compound	space group	system	functional	remark	result	measured
Y2NICl2	C2/m, #12	-	r²SCAN+rVV10	-	bulk modulus 25 GPa	-
HfIrCu intermetallic	Cmcm, #63	(021) surface	r²SCAN	-	work function Φ 3.72 eV	-
Ba2InNbO6	Fm-3m	-	r²SCAN	-	theoretical density 6.70 g/cm^3; ΔE vs. competing phases -61 meV atom⁻¹; cohesive energy per atom 5.90 eV per atom	-
samarium iridium boride (SmIr3B2)	P6/mmm, #191	-	r²SCAN	-	ΔH_f -0.74 eV per atom	-
kesterite Ag2ZnSnTe4	-	(100) surface	the study of adsorption in HSE06 (starting from r²SCAN's structures)	-	CO adsorption energy (HSE06) -0.30 eV	-
KC3O4N3	C2/m, #12	-	r²SCAN	-	theoretical density 2.17 g/cm^3; ΔE vs. competing phases 698 meV atom⁻¹; cohesive energy per atom 4.78 eV per atom	-
BiBr2F	Immm	scheme: MBD-FI, parts: layers	HSE06+MBD-FI (on r²SCAN+rVV10's structures)	-	interlayer binding energy (HSE06+MBD-FI) 6.5 meV Å⁻²	-
sodium barium yttrium fluoride (NaBaYF6)	P3, #143	(10-11) surface	r²SCAN	-	surface energy γ 0.44 J/m^2	-
rock-salt VC	Fm-3m	no spin	r²SCAN	-	ΔH_f -0.54 eV per atom	VC (Fm-3m): formation enthalpy = -101 kJ/mol (298 K)
Ta2Cr2C3	R-3m	(0001) surface	r²SCAN	-	non-dissociative H2O adsorption energy with the r2SCAN functional -0.36 eV	-
magnesium zinc telluride (MgZn3Te4)	I-42m, #121	-	QSGW with the vertex	-	fundamental gap from vertex-corrected quasiparticle self-consistent GW 2.96 eV; minimum direct band gap from QSGW with vertex corrections 2.96 eV	MgZn3Te4 (alloy, F-43m): band gap = 2.4 eV (UV-vis-NIR transmittance)
Ti4TaMo intermetallic	C2/m, #12	(101) surface	r²SCAN	-	work function Φ 3.42 eV	-
CaMoO4 (calcium molybdate)	C2/m, #12	(110) surface	r²SCAN	-	ionisation energy 6.92 eV	-
defect chalcopyrite zinc gallium selenide	-	magnesium replacing gallium (Mg_Ga)	the study of a defect (r²SCAN+rVV10, along one configuration coordinate)	-	defect electron-phonon coupling strength (Huang-Rhys S) 23.2; RT width of the acceptor PL band 0.37 eV	-
yttrium hafnium nitride (YHf4N6)	C2/m, #12	-	r²SCAN	-	theoretical density 10.33 g/cm^3; ΔE vs. competing phases 125 meV atom⁻¹; cohesive energy per atom 7.18 eV per atom; electronic DOS g(E_F) 0.16 per eV per atom	-
strontium chromium niobium oxide (Sr2CrNbO6)	Fm-3m, #225	-	r²SCAN	-	ΔH_f -3.09 eV per atom	-
Hf3As	C2/c	-	r²SCAN	-	energy cost of the most favourable interchange of two atoms of different species 3.08 eV	-
FeAl3	P42/mnm	(221) surface, no spin	r²SCAN	may be polar	surface energy γ 2.01 J/m^2	-
NdIrIn2 intermetallic	Cmcm, #63	-	r²SCAN	4f moments left out	magnetic moment 0.00 μ_B/atom	-
Cu3Au-type ZrPt3	-	temperature: 1600	PET-MAD, by classical dynamics	-	linear thermal expansivity α averaged over 300–1600 K in MD with a foundation potential 12.6 10⁻⁶/K	-
bismuth iron tantalum oxide (Bi12FeTa3O28)	P1, #1	-	r²SCAN	-	average volume per atom 14.6 Å³/atom	-
orthorhombic manganese phosphide	Pnma, #62	-	r²SCAN	-	ΔH_f -0.56 eV per atom	formation enthalpy = -113 kJ/mol, or -0.586 eV/atom
VNi15Al4 intermetallic	P4/mmm, #123	-	r²SCAN	-	rms Fermi velocity 2.30 10⁵ m/s; plasma frequency along the a axis 2.75 eV; b-axis plasma frequency 2.75 eV; c-axis plasma energy ħω_p 1.66 eV	-
pyrite-type CdSe2	Pa-3	-	DD-r²SCANH with spin-orbit coupling	-	energy by which the lowest direct gap exceeds the band gap with the DD-r2SCANH functional 0.23 eV	-